Calculated properties

Task: estimate the LAK result for NbMo₃Se₆Te₂ (space group P3m1).
Answer: DOS within ~0.4 eV of EF 0.256 states/eV per atom

Task: estimate the DFT-HSE06 result for Ag₂CoSiTe₄ (space group I4̄) (remark: not the ground state).
Answer: V/N 29.8 Å³ per atom

Q: What does HSE06+D3 give for C₁₀H₆Te₂ (space group P1̄)?
A: The V/N is 13.2 Å³ per atom.
Measurements on it find a volume of 13.11 Å³/atom (298 K, diffraction).

Task: estimate the AM05 result for La3RuSn (space group Pm-3m).
Answer: computed band-gap energy 0.00 eV

Task: estimate the DFT-PBEsol result for Ba₂SrRuS₆ (space group I4/m).
Answer: DOS within ~0.2 eV of EF 0.530 states/eV per atom, spin polarisation near the Fermi level -26.57 % and maximum spin magnetic moment on a single atom 0.392 μ_B

Q: What does DFT (LDA) give for SO2 (space group P42/mnm) (remark: doubtful: it includes the strain energy of another functional's geometry)?
A: The E_f is -0.41 eV per atom.

Q: What does TASK give for Sr₃CdO₄ (space group Pm3̄m)?
A: The computed band-gap energy is 1.92 eV.

Task: estimate the r2SCAN+D3(BJ) result for MoS₂ (moly disulfide) (space group R3̄m).
Answer: DOS within ~0.2 eV of EF 0.412 states/eV per atom and Fermi velocity averaged over the Fermi surface 4.112 10⁵ m/s

Task: estimate the DFT-r2SCAN result for CaAlGe (space group P6̄m2).
Answer: lowest zone-center optical phonon frequency (negative if imaginary) 61.74 1/cm

Q: What does DFT-r2SCAN give for TaPtSi (space group P6̄2m)?
A: The V/N is 15.2 Å³ per atom.

Q: What does MACE-MPA-0 (machine-learned potential) give for Ta₅WMo₄ (space group P4/mmm) (remark: without LO-TO splitting)?
A: The highest-frequency Γ mode without LO–TO splitting is 227 1/cm.

Task: estimate the DFT-r2SCAN result for Zn₃STe₂ (space group P3m1) (+1% uniaxial strain along [1-100], other dimensions held).
Answer: computed smallest valence-to-conduction band gap at the same k-point 0.731 eV

Task: estimate the DFT-PBEsol result for Ga₇NP₃As₃ (space group R3m).
Answer: computed band-gap energy 0.00 eV

Q: What does r2SCAN+rVV10 give for H4GeNCl3 (space group R3) (on the lattice of H4SnNCl3)?
A: The arithmetic mean of the Voigt and Reuss shear moduli is 4.51 GPa, the aggregate Young's modulus Y (VRH) is 10.97 GPa, the elastic stiffness coefficient c11 is 14.60 GPa, the elastic stiffness coefficient c12 is 5.61 GPa and the elastic stiffness coefficient c13 is 3.74 GPa.

Q: What does rev-vdW-DF2 give for Ta₅S₈ (space group C2/m)?
A: The DOS within ~0.4 eV of EF is 0.357 states/eV per atom.

Task: estimate the PET-OMAD-S (machine-learned potential) result for CoPdS₃ (space group R3c).
Answer: V/N 15.2 Å³ per atom

Task: estimate the DFT-PBEsol result for TaMn₂Ga (space group P4/mmm).
Answer: lowest zone-center optical phonon frequency (negative if imaginary) 151.1 1/cm

Task: estimate the DFT (LDA) result for Ti₂Rh (space group I4/mmm).
Answer: DOS within ~0.2 eV of EF 0.499 states/eV per atom and Fermi velocity averaged over the Fermi surface 3.971 10⁵ m/s

Q: What does PBEsol+DMFT give for MnFe5Al4 (space group P4/mmm)?
A: The largest lasting magnetic moment of any d shell in the paramagnetic regime is 1.874 μ_B and the maximum instantaneous local moment of a d shell is 2.576 μ_B.

Q: What does r2SCAN+D3(BJ) give for HfSnS₃Se (space group Cm) (-1.6% uniaxial strain along [010])?
A: The maximum first-shell bond length around selenium is 2.678 Å and the strain averaged over the two transverse directions is 0.365 %.

Q: What does DFT-PBEsol give for Mg₂HgSe₃ (space group C2/m)?
A: The DOS within ~0.4 eV of EF is 0.223 states/eV per atom.

Task: estimate the DFT (LDA) result for PtNb₂Te₆ (space group C2/m) (remark: doubtful: the k-mesh, or the interpolation on it, may be too coarse).
Answer: DOS within ~0.2 eV of EF 0.545 states/eV per atom

Q: What does vdW-DF2 give for YPd₅Al₄ (space group P4/mmm) (+1.5% uniaxial strain along [100]) (remark: doubtful)?
A: The DOS within ~0.2 eV of EF is 0.399 states/eV per atom.

Task: estimate the DFT-HSE06 result for BaSrZnP2 (space group Cmc21).
Answer: computed smallest valence-to-conduction band gap at the same k-point 1.463 eV

Q: What does DFT-PBEsol give for Mg₂CdS₂Te (space group Cmc2₁)?
A: The V/N is 26.1 Å³ per atom.

Q: What does DFT-PBEsol give for Y₆As₂SbBi₃ (space group C2/m) (at 3 GPa)?
A: The V/N is 26.6 Å³ per atom.

Q: What does PBEsol+DMFT give for Rh₅Mn (space group P4/mmm)?
A: The computed band-gap energy is 0.00 eV.

Q: What does DFT (LDA) give for Ti₄S₄Se₃Te (space group P3m1)?
A: The DOS within ~0.4 eV of EF is 0.411 states/eV per atom.

Task: estimate the rigid-ion Morse (force field) result for ZnSn2O5 (space group C2/c).
Answer: lowest zone-center optical phonon frequency (negative if imaginary) -69.35 1/cm

Q: What does PET-OMat-S (machine-learned potential) give for Nb₃V₅Ni (space group Imm2)?
A: The bulk modulus K is 175 GPa.

Task: estimate the r2SCAN+D3(BJ) result for C5H7N11O6 (space group P-1).
Answer: CBM effective mass 4.53 m_0

Q: What does DFT-PBEsol give for Ru₂Co₂Ag (space group I4mm) (on the lattice of Ru2Co2Cu)?
A: The elastic stiffness coefficient c13 is 293.8 GPa, the elastic stiffness coefficient c33 is 469.5 GPa, the elastic stiffness coefficient c44 is 197.1 GPa, the maximum spin magnetic moment on a single atom is 0.538 μ_B, the ν (Hill average) is 0.313 and the vL (polycrystal) is 6.748 km/s.